First-principles data

trigonal CdZnS₂ [#156] / Stillinger-Weber (force field) / elastic modulus C44 31.84 GPa / Poisson's ratio (Voigt–Reuss–Hill average) 0.292 / polycrystalline longitudinal sound velocity 5.360 km/s / shear sound speed (polycrystalline) 2.906 km/s / elastic Debye temperature θ_D 343.8 K
trigonal Be₃CS [#156] / PET-MAD-S 1.6+D3(BJ) (machine-learned potential) (remark: doubtful: it relaxed to a cell whose proportions differ from the given one's by over 8%) / elastic modulus C44 24.97 GPa
SrFe2SnO6 [P4/mmm] / MACE-MPA-0 (machine-learned potential) / elastic modulus C44 73.07 GPa
Ga4AlP5 [I-4] / MACE-MPA-0 (machine-learned potential) / elastic modulus C44 53.07 GPa / Poisson's ratio (Voigt–Reuss–Hill average) 0.285 / empirically estimated Vickers hardness 6.313 GPa / polycrystalline longitudinal sound velocity 6.156 km/s / shear sound speed (polycrystalline) 3.377 km/s / elastic Debye temperature θ_D 407.1 K
trigonal In₂AlBi₃ [#156], on the lattice of In2AlSb3 / MACE-MPA-0 (machine-learned potential) / elastic modulus C44 6.70 GPa / Poisson's ratio (Voigt–Reuss–Hill average) 0.433 / polycrystalline longitudinal sound velocity 3.121 km/s / shear sound speed (polycrystalline) 1.072 km/s / elastic Debye temperature θ_D 112.1 K
tetragonal germanium (Ge) [#139] / MACE-MPA-0+D3(BJ) (machine-learned potential) / elastic modulus C44 23.38 GPa / Poisson's ratio (Voigt–Reuss–Hill average) 0.328 / empirically estimated Vickers hardness 3.615 GPa / polycrystalline longitudinal sound velocity 4.347 km/s / shear sound speed (polycrystalline) 2.200 km/s / elastic Debye temperature θ_D 253.2 K [measured: Ge (Fd-3m): Poisson's ratio = 0.28, Debye temperature = 362 K; Ge (cubic, Fd-3m): longitudinal speed of sound = 5.295 km/s (0 K), transverse speed of sound = 3.2 km/s; Ge (diamond, Fd-3m): Vickers hardness = 780 kgf/mm², or 7.65 GPa]
In2AlP3 [I-4m2], on the lattice of In2AlAs3 / MACE-MPA-0 (machine-learned potential) / elastic modulus C44 39.12 GPa / Poisson's ratio (Voigt–Reuss–Hill average) 0.224 / polycrystalline longitudinal sound velocity 4.976 km/s / shear sound speed (polycrystalline) 2.967 km/s / elastic Debye temperature θ_D 324.3 K
rock-salt zirconium(IV) carbide [#225] / DFT (PBEsol) / elastic modulus C44 154.2 GPa / Poisson's ratio (Voigt–Reuss–Hill average) 0.211 / polycrystalline longitudinal sound velocity 8.297 km/s / shear sound speed (polycrystalline) 5.024 km/s / elastic Debye temperature θ_D 707.8 K [measured: C44 = 159.3 GPa (cubic, single crystal, 298 K), Poisson's ratio = 0.192, longitudinal speed of sound = 8.24 km/s (298 K), Debye temperature = 649 K (NaCl type, calorimetric)]
Sn5S3Se7 [P3m1] / SevenNet-0+D3(BJ) (machine-learned potential) / elastic modulus C44 7.07 GPa / Poisson's ratio (Voigt–Reuss–Hill average) 0.339
tetragonal LaCaBi [#139] / SevenNet-0 (machine-learned potential) / elastic modulus C44 12.59 GPa / Poisson's ratio (Voigt–Reuss–Hill average) 0.330 / polycrystalline longitudinal sound velocity 2.780 km/s / shear sound speed (polycrystalline) 1.402 km/s / elastic Debye temperature θ_D 145.0 K
trigonal SnSi₅ [#156] / DFT-LDA / elastic modulus C44 49.44 GPa / Poisson's ratio (Voigt–Reuss–Hill average) 0.234 / empirically estimated Vickers hardness 8.164 GPa / polycrystalline longitudinal sound velocity 6.837 km/s / shear sound speed (polycrystalline) 4.030 km/s / elastic Debye temperature θ_D 477.8 K
trigonal Hf₂Si₄C₃Ge₃ [#156] / PET-OMAD-S (machine-learned potential) / elastic modulus C44 32.22 GPa / Poisson's ratio (Voigt–Reuss–Hill average) 0.371 / polycrystalline longitudinal sound velocity 5.067 km/s / shear sound speed (polycrystalline) 2.292 km/s / elastic Debye temperature θ_D 298.0 K
SnSiO4 [I-4m2] / rigid-ion Morse (force field) / elastic modulus C44 10.93 GPa / Poisson's ratio (Voigt–Reuss–Hill average) 0.411
cubic B₄P₃N [#215] / DFT (PBE) / elastic modulus C44 206.0 GPa / Poisson's ratio (Voigt–Reuss–Hill average) 0.132 / empirically estimated Vickers hardness 27.50 GPa / polycrystalline longitudinal sound velocity 11.86 km/s / shear sound speed (polycrystalline) 7.724 km/s / elastic Debye temperature θ_D 1162 K
LiSbS3 [R3c] / PET-MAD-S 1.6 (machine-learned potential) / elastic modulus C44 29.71 GPa / Poisson's ratio (Voigt–Reuss–Hill average) 0.273 / polycrystalline longitudinal sound velocity 4.841 km/s / shear sound speed (polycrystalline) 2.706 km/s / elastic Debye temperature θ_D 329.7 K
Hf3Sn3N8 [P-6] / PET-OMAD-S (machine-learned potential) / elastic modulus C44 16.07 GPa
rhombohedral GeSn₅N₈ [#166] / PET-OMat-S (machine-learned potential) / elastic modulus C44 85.18 GPa / Poisson's ratio (Voigt–Reuss–Hill average) 0.244 / empirically estimated Vickers hardness 15.02 GPa / polycrystalline longitudinal sound velocity 6.449 km/s / shear sound speed (polycrystalline) 3.753 km/s / elastic Debye temperature θ_D 526.2 K
Cd2InGaO5 [P63/mmc] / SevenNet-l3i5 (machine-learned potential) / elastic modulus C44 22.75 GPa / Poisson's ratio (Voigt–Reuss–Hill average) 0.395 / polycrystalline longitudinal sound velocity 5.146 km/s / shear sound speed (polycrystalline) 2.144 km/s / elastic Debye temperature θ_D 298.7 K
tetragonal ScInAl₂N₄ [#82] / MACE-MPA-0 (machine-learned potential) / elastic modulus C44 108.5 GPa / Poisson's ratio (Voigt–Reuss–Hill average) 0.310 / polycrystalline longitudinal sound velocity 7.452 km/s / shear sound speed (polycrystalline) 3.907 km/s / elastic Debye temperature θ_D 558.2 K
tetragonal SnSi₇ [#121], on the lattice of GeSi7 / GFN1-xTB (tight binding) / elastic modulus C44 51.20 GPa / Poisson's ratio (Voigt–Reuss–Hill average) 0.321 / polycrystalline longitudinal sound velocity 7.249 km/s / shear sound speed (polycrystalline) 3.725 km/s / elastic Debye temperature θ_D 441.4 K
InNbC2 [P63mc] / PET-OMat-S+D3(BJ) (machine-learned potential) / elastic modulus C44 26.56 GPa / Poisson's ratio (Voigt–Reuss–Hill average) 0.373 / polycrystalline longitudinal sound velocity 5.595 km/s / shear sound speed (polycrystalline) 2.518 km/s / elastic Debye temperature θ_D 340.2 K
trigonal Ga₄PAs₂Sb [#156] / GFN1-xTB (tight binding) / elastic modulus C44 22.07 GPa / Poisson's ratio (Voigt–Reuss–Hill average) 0.303 / empirically estimated Vickers hardness 4.032 GPa / polycrystalline longitudinal sound velocity 4.404 km/s / shear sound speed (polycrystalline) 2.342 km/s / elastic Debye temperature θ_D 267.2 K
rhombohedral Cu₃AsSe₃S [#160] / PET-OMat-S (machine-learned potential) / elastic modulus C44 19.06 GPa / Poisson's ratio (Voigt–Reuss–Hill average) 0.238 / polycrystalline longitudinal sound velocity 3.204 km/s / shear sound speed (polycrystalline) 1.879 km/s / elastic Debye temperature θ_D 226.8 K
hexagonal Li₆PtPb₂ [#189] / MACE-MPA-0 (machine-learned potential) / elastic modulus C44 7.29 GPa / Poisson's ratio (Voigt–Reuss–Hill average) 0.303 / polycrystalline longitudinal sound velocity 2.725 km/s / shear sound speed (polycrystalline) 1.448 km/s / elastic Debye temperature θ_D 181.4 K
rhombohedral zinc germanium dinitride (ZnGeN₂) [#160] / PET-OMAD-S (machine-learned potential) / elastic modulus C44 68.35 GPa / Poisson's ratio (Voigt–Reuss–Hill average) 0.289 / polycrystalline longitudinal sound velocity 6.613 km/s / shear sound speed (polycrystalline) 3.604 km/s / elastic Debye temperature θ_D 530.3 K
β-brass (CuZn) / DFT (PBEsol) / elastic modulus C44 97.71 GPa / Poisson's ratio (Voigt–Reuss–Hill average) 0.371 [measured: C44 = 82.4 GPa (single crystal), Poisson's ratio = 0.356 (298 K, adiabatic, Hill average of single-crystal elastic constants, ultrasonic)]
hexagonal niobium disilicide / PET-OMat-S (machine-learned potential) / elastic modulus C44 117.0 GPa [measured: C44 = 145.3 GPa (single crystal, resonant ultrasound spectroscopy)]
rhombohedral Mg₃Zn₂O₅ [#166] / SevenNet-l3i5 (machine-learned potential) / elastic modulus C44 65.89 GPa
rhombohedral LiCuBi₂S₆ [#146] / MACE-MPA-0 (machine-learned potential) / elastic modulus C44 12.42 GPa
hexagonal HfSiC₂ [#186] / PET-MAD-S 1.6 (machine-learned potential) / elastic modulus C44 58.67 GPa
α-quartz SiO2 [P3221] / rigid-ion Morse (force field) (remark: doubtful: the cell is unstable against strain in DFT) / elastic modulus C44 49.42 GPa [measured: C44 = 58.2 GPa (α-quartz, single crystal, constant electric field)]
Be5Zn [P6/mmm] / vdW-DF-cx (remark: doubtful: the result may have an error that comes from the set-up or the analysis) / elastic modulus C44 209.9 GPa / Poisson's ratio (Voigt–Reuss–Hill average) 0.181 / polycrystalline longitudinal sound velocity 10.67 km/s / shear sound speed (polycrystalline) 6.662 km/s / elastic Debye temperature θ_D 1039 K